First-principles data

Compound  Symmetry  System  Functional  Computed Eg (direct) [eV]  measured
1T-HfSe₂  P3̄m1  sheared by +4.5% between the [112̄0] and [0001] axes  hybrid DFT (HSE06)  2.101  unstrained HfSe2 (1T, P-3m1): smallest direct gap 2.02 eV (reflectivity)
AsNbO4  Pmn21  +2.4% uniaxial strain along [001], other dimensions held  PBE+D3(BJ)  2.692  -
ordered Cd₀.₂₅Zn₀.₇₅Te  P4̄3m  -  DFT (LDA)  0.878  -
wurtzite CdS  P6₃mc  -  DFT (r2SCAN)  1.614  band gap 2.58 eV (at 1.3 K)